DFT results

crystal; symmetry; system; measured; theory; remark; result
SnHgZn₂S₄; I4̄2m, #121; -3% biaxial strain in the (001) plane; -; DFT (r2SCAN); -; atomic volume 23.5 A^3/atom
ordered PdSi₂.₅Ge₀.₅P₂; P1, #1; -1.5% uniaxial strain along [010]; -; DFT (PBEsol); -; atomic volume 17.0 A^3/atom
tetragonal SnTiO3; P4mm; -; SnTiO3 (R-3): bulk modulus 23 GPa (synchrotron powder diffraction in a diamond anvil cell to 19 GPa); SevenNet-l3i5+D3(BJ) (machine-learned potential); -; compression modulus 68 GPa
ordered Ga₀.₅In₁.₅NSb; Pm, #6; +2.4% uniaxial strain along [001]; -; WC; doubtful: the average over energy may be far from the value at the Fermi level itself, and can even change the other way; N(E) within ~0.2 eV of E_F 0.332 states/eV per atom
CaSeO₃; P2₁/c, #14; -0.75% biaxial strain in the (010) plane; -; r2SCANh; -; computed electronic band gap 5.58 eV
Ta2Nb2VN5; P-6m2; -; -; DFT (r2SCAN); -; "a-axis length 2.915 angstrom; c lattice constant 14.17 angstrom; density 10.65 g/cm3; average nearest-neighbor distance 2.191 angstrom"
Ti₃AsO₂; P3̄m1, #164; on the lattice of Ti3PO2; -; DFT (PBEsol); -; computed electronic band gap 0.00 eV
Rb₂LiAuH₆; I4/mmm, #139; -; -; DFT (PBEsol); -; compression modulus 16 GPa
BaLiBi; P6₃/mmc, #194; -; -; hybrid DFT (HSE06); -; "computed E_g^dir 1.157 eV; m_h* (harmonic average over directions) 0.182 m_0"
Gd₂Zn₂In; P4/mbm, #127; -; -; DFT (PBEsol); -; compression modulus 66 GPa
CdMgSTe; I-4m2; at 4 GPa; -; DFT (PBEsol); -; atomic volume 21.4 A^3/atom
Mg2Zr2Pt3; R-3m; -; -; PET-OMat-S (machine-learned potential); without LO-TO splitting; maximum zone-center phonon frequency (no LO-TO splitting) 284 1/cm
MnRhCoSi; F4̄3m, #216; -1% biaxial strain in the (001) plane; -; DFT (PBEsol); -; atomic volume 11.9 A^3/atom
CoSnBi; R-3m; -; -; r2SCAN+rVV10; -; N(E) within ~0.2 eV of E_F 0.586 states/eV per atom
NaLaTi₂O₆; P4/mmm, #123; +2% biaxial strain in the (100) plane, other dimensions held; -; DFT (r2SCAN); -; computed electronic band gap 2.29 eV
WNi₇; P6̄m2, #187; -; -; DFT (PBEsol); -; heat of formation -0.04 eV/atom